Computed values

When Ag2MgGeTe4 (I-4) is calculated with r²SCAN, the cell volume per atom is 32 Å3/atom.
When Fe-langasite Sr3Fe3SbSi2O14 is calculated with HSE06, the cell volume per atom is 14 Å3/atom.
When tetragonal Mg8Hg16Cd7GeS32 (I-42m) is calculated with HSEsol, the cell volume per atom is 24 Å3/atom.
We ran r²SCAN on tetragonal LaCoRuGe2 (I-4m2) and found that its cell volume per atom is 18 Å3/atom.
When tetragonal HfMn2Ga5 (I4/mmm) is calculated with r²SCAN, the cell volume per atom is 15 Å3/atom.
Measurements on Zr2Co21B6 (Fm-3m) find a volume of 10.26 Å³/atom (diffraction). We ran r²SCAN on Zr2Co21B6 (Fm-3m) and found that its cell volume per atom is 10 Å3/atom.
Experiment gives CaCrO4·H2O (Pbca) a volume of 11.57 Å³/atom (diffraction). When orthorhombic CaCrO4·H2O (Pbca) is calculated with PBE0, the cell volume per atom is 12 Å3/atom.
In the lab, Pr2W2O9 (P21/c) shows a volume of 12.95 Å³/atom (diffraction). When monoclinic Pr2W2O9 (P2_1/c) is calculated with HSE06, the cell volume per atom is 13 Å3/atom.
We ran r²SCAN on cubic InGa12Al3N16 (I-43m) and found that its cell volume per atom is 11 Å3/atom.
When cubic Ho2CdS4 (Fd-3m) is calculated with r²SCAN, the cell volume per atom is 25 Å3/atom.
When hexagonal Mg2Cu3Zn (P6_3/mmc) is calculated with r²SCAN, the cell volume per atom is 14 Å3/atom.
We ran r²SCAN on orthorhombic HfFeAs (Pnma) and found that its cell volume per atom is 16 Å3/atom.
When monoclinic LiAg7Rh8S16 (Cm) is calculated with r2SCANh, the cell volume per atom is 19 Å3/atom.
When orthorhombic Sr23Hf4RuO32 (Cmmm) is calculated with r²SCAN, the cell volume per atom is 17 Å3/atom.
As measured, AgCd2GaS4 (Pmn21) has a volume of 23.30 Å³/atom (293 K, diffraction). When tetragonal AgCd2GaS4 (I-42m) is calculated with r2SCAN+rVV10, the cell volume per atom is 23 Å3/atom.
When tetragonal Mg2HgCdSe4 (I-42m) is calculated with r2SCAN+rVV10, the cell volume per atom is 27 Å3/atom.
We ran r²SCAN on TiCoP (Pnma) and found that its cell volume per atom is 12 Å3/atom.
Measurements on CuAlS2 (I-42d) find a volume of 18.38 Å³/atom (diffraction). We ran r²SCAN on chalcopyrite CuAlS2 (I-42d) and found that its cell volume per atom is 18 Å3/atom.
When Ti3Nb3N (Fd-3m) is calculated with r²SCAN, the cell volume per atom is 16 Å3/atom.
Experimentally, FeTe2 (Pnnm) has a volume of 21.44 Å³/atom (diffraction). We ran PBEsol on pyrite-type iron ditelluride (Pa-3) and found that its cell volume per atom is 20 Å3/atom.
We ran HSE06+D3 on monoclinic ZnIn2GeN4 (Pc) and found that its cell volume per atom is 13 Å3/atom.
When rhombohedral PtCu6 (R-3m) is calculated with r²SCAN, the cell volume per atom is 12 Å3/atom.
Experiment gives Sc6FeSb2 (P-62m) a volume of 21.81 Å³/atom (diffraction). We ran PBEsol on hexagonal Sc6FeSb2 (P-62m) and found that its cell volume per atom is 21 Å3/atom.
We ran r²SCAN on tetragonal Ho2NiIn (P4/mmm) and found that its cell volume per atom is 22 Å3/atom.